r2SCAN+rVV10 run on MoSSe [P6̄m2, no. 187], point defect As_{Se}, +2% biaxial strain in the (0001) plane, 1/8 doping (remark: doubtful: it includes the strain energy of another functional's geometry) finished: substitutional energy = 1.65 eV
r2SCAN meta-GGA run on (100)-oriented MoAs₂ surface [C2/m, no. 12], 11.9 Å thin film finished: work function Φ = 4.59 eV
DFT (PBE) run on (110)-oriented NiFe surface [P4/nmm, no. 129], 7.0 Å thin film finished: γ_surf = 2.30 J m⁻²
DFT (PBEsol) run on (100)-oriented ordered PbS₀.₅Se₀.₅ surface [Pmn2₁, no. 31], 6.4 Å thin film finished: CBM depth below vacuum = 4.00 eV
r2SCAN meta-GGA run on (110)-oriented Li₂ClF surface [P4/mmm, no. 123], 16.5 Å thin film finished: ionization energy = 7.82 eV
r2SCAN meta-GGA run on BaAu5 [P6/mmm] finished: N(E) within ~0.4 eV of EF = 0.381 states/eV per atom
DFT-LDA run on GeSb₂Se₂Te₂, point defect V_{Te}⁰ (3-fold site) in a sheet, periodic cell with 28 atoms (remark: doubtful) finished: ionization energy = 4.90 eV
PBE+D3(BJ) run on W₂MoS₄Se₂ [Cm, no. 8], 2D slab, layer count 2 (remark: doubtful) finished: ionization energy = 5.58 eV
PET-MAD-S 1.6 (machine-learned potential) run on (0001)-oriented alpha-quartz-type CO₂ surface, 6.1 Å thin film finished: γ_surf = -0.88 J m⁻²
MACE-MPA-0 (machine-learned potential) run on WSSe [P-6m2], neutral W vacancy (next to 6 S), 24-atom cell, from the pure elements (remark: doubtful: it includes the strain energy of another functional's geometry) finished: formation energy E_f = 4.21 eV
AM05 run on ordered Mg₀.₅Zn₀.₅, (100)-oriented film, ~8 Å slab cut parallel to {11-20} of the hexagonal parent structure, with Cd occupying the outermost Mg sites finished: N(E) within ~0.2 eV of EF = 0.358 states/eV per atom
HSE06@PBE run on MgSiN2 [P3m1], (11-20) surface, 10.8 Å film finished: computed smallest valence-to-conduction band gap at the same k-point = 2.988 eV; vs measured: MgSiN2 (Pna21): smallest direct gap 6.35 eV (film, optical transmittance)
DFT (PBE) run on ordered SrZr₀.₇₅Ti₀.₂₅O₃ [Im3̄m, no. 229] finished: formation energy from the elements = -3.22 eV/atom
PBE+D3(BJ) run on zinc-blende InP [F-43m], neutral P-on-In antisite, 32-atom cell, In-rich (remark: doubtful: it includes the strain energy of another functional's geometry) finished: formation energy E_f = 2.75 eV
optB88-vdW run on NbWS3Se [P3m1], neutral W-on-Se antisite, 24-atom cell (remark: doubtful: the average over energy may be far from the value at the Fermi level itself, and can even change the other way) finished: N(E) within ~0.4 eV of EF = 0.459 states/eV per atom
DFT (PBEsol) run on PtNiCuAl₂ [P3m1, no. 156] finished: formation energy from the elements = -0.50 eV/atom
DFT (PBEsol) run on MoTe2, sheet finished: computed largest Eg near the Fermi energy = 1.203 eV, computed E_gap (HOMO-LUMO) = 1.203 eV
rev-vdW-DF2 run on ordered Sn₀.₅Ge₀.₅Sb₂Te₄ [C2/m, no. 12] finished: mean atomic volume = 31.9 Å³/atom
DFT (PBEsol) run on CoPdNi [P3m1, no. 156], point defect Mn_{Ni}, x_Mn = 11.1% finished: N(E) within ~0.4 eV of EF = 1.185 states/eV per atom, degree of spin polarisation around EF = -57.61 %, net spin magnetization integrated over the cell = 27.08 μB, largest atomic spin magnetic moment = 3.251 μB
DFT-LDA run on V2MnFe [P4/mmm], (110) surface, 6.0 Å film finished: magnetic moment = 0.08 μ_B/atom
PBE+D3(BJ) run on AuCuSn2 [P3m1], neutral Sn vacancy (site 2 of 6), 36-atom cell, from the pure elements (remark: doubtful: it includes the strain energy of another functional's geometry) finished: formation energy E_f = 1.57 eV
DFT (PBEsol) run on In [I4/mmm, no. 139] finished: ρ = 7.450 g cm⁻³, ⟨dNN⟩ = 3.281 Å; vs measured: density 7.3 g/cm³ (distorted fcc)
DFT (PBE) run on Ni₃PtGe₂Si₂ [Pm, no. 6] finished: average distance d_avg from Ni to the 10 nearest atoms = 2.575 Å, average distance d_avg from Pt to the 10 nearest atoms = 2.659 Å
HSE06 hybrid DFT run on (110)-oriented cubic AlP surface, 9.7 Å thin film finished: computed smallest valence-to-conduction band gap at the same k-point = 1.952 eV; vs measured: bulk AlP (cubic, F-43m): smallest direct gap 3.6 eV (4.2 K, at Γ point)